Calculated properties

At the r²SCAN level, the (023) GePt5 surface in #12 shows a H adsorption energy (r2SCAN) of -0.51 eV, a ΔE_ads(CO) at the r²SCAN level of -1.921 eV and a r2SCAN adsorption energy of H relative to that of CO of 1.41 eV. At the r2SCAN+rVV10 level, the (111) BiLaSn surface in #63 shows a specific surface energy of 0.9 J m-2. According to r²SCAN, the (10-17) surface of BaCu4As2 in R-3m has an E_vac − E_F of 3.7 eV. At the optB86b-vdW level, Al16BiO48Sb15 in #146 shows an atomic volume of 14 Å^3/atom. At the r²SCAN level, Mn3Pd5Sn2 in #166 shows an atomic volume of 16 Å^3/atom. At the r2SCAN, from the Fermi surface level, AlCuNi in #156 shows a directionally averaged Drude plasma energy of 6.82 eV. According to r²SCAN, Cd7Hg8O16Pt in #12 has a net magnetic moment μ of 0.0 μB/atom. At the r2SCAN+rVV10 level, BiInS2 in P21/m shows an atomic volume of 26 Å^3/atom. At the a search for surface states (r2SCAN+rVV10) level, ordered Ba0.5Ca0.5Te2 in #125 (remark: may differ on a face or cut of like energy; a narrow gap among heavy atoms, without spin-orbit coupling) shows a calculated in-gap extent of unoccupied surface states below the bulk CBM of 0.05 eV, a calculated in-gap extent of occupied surface states above the bulk VBM of 0.00 eV and a calculated total in-gap energy width of surface states of 0.05 eV. According to r²SCAN, KNi4Sb2 in #166 has a rigidity modulus of 16 GPa and a Young's modulus of 45 GPa. According to r²SCAN, Cu3Ge in #221 has a formation energy per atom of 0.0 eV/atom. According to r²SCAN, interstitial Li in alpha-NiS in P63/mmc has a M_tot(host cell + one Li atom) − M_tot(host cell) of 1 Bohr magnetons. At the an estimate of Ce³⁺'s light (PBEsol ΔSCF and a learned potential's force constants) level, N11Si6Y3 in #100 shows an estimated Stokes shift for trivalent cerium of 0.33 eV and an estimated bandwidth of each component of the Ce³⁺ emission doublet at room temperature of 255 meV. At the r²SCAN level, Sr4BiO6 in R-3c shows an atomic volume of 17 Å^3/atom. At the HSE level, ordered AgIn0.5Al0.5Se2 in #82 shows a formation energy per atom of -0.7 eV/atom. According to r²SCAN, the silicon interstitial in ordered Hf0.5Zr2.5N2 in #12 has an E_b of one added Si atom of -0.64 eV, a relaxation volume Ω_rel of an interstitial silicon atom of 17.0 Å^3 and a M_tot(host cell + one Si atom) − M_tot(host cell) of 0.00 Bohr magnetons. At the band alignment in G0W0 (on r2SCAN's bands) level, the (100) O4Sb2Sr surface in #12 shows a G0W0 ionization potential of 6.56 eV and a depth of the G0W0 quasiparticle conduction band edge below the vacuum level of 1.79 eV. According to r²SCAN, PuSi in Pnma has a mean E_vac for a set of vacancies of 2.02 eV. At the the study of adsorption in HSE06 (starting from r2SCAN's structures) level, the (0001) In2Pt3 surface in #194 shows an E_ads(H) from HSE06 of -0.69 eV, a HSE06 adsorption energy of CO of -1.123 eV and a ΔE_ads(H) − ΔE_ads(CO) (HSE06) of 0.44 eV. According to r²SCAN, Hf3O8Sn in #1 has an E_ST (electron) of 0.64 eV, a depth of the electron polaron state below the conduction band minimum of 1.91 eV and an electron self-trapping energy at a metal or metalloid site of 0.64 eV. According to r2SCAN+rVV10, HfRbSe3Tl in #11 has a bulk modulus of 28 GPa. At the r²SCAN level, Al2Cu3La in #65 shows a crystal density of 6.30 g/cm3, an E_compound − E_competing phases of -6 meV/atom, a cohesive energy per atom of 4.20 eV/atom and a density of states at the Fermi level of 0.42 per eV per atom. According to the study of a defect (r2SCAN, against HSE06's band edges), bismuth-site magnesium in BiO4Ta in #52 has a ΔE_f of the defect at midgap under optimal growth conditions for its formation of 1.03 eV. At the r2SCAN+rVV10 level, BiRhTe in P213 shows a surface energy γ of the (001) face with its energetically favored termination of 0.856 J m-2.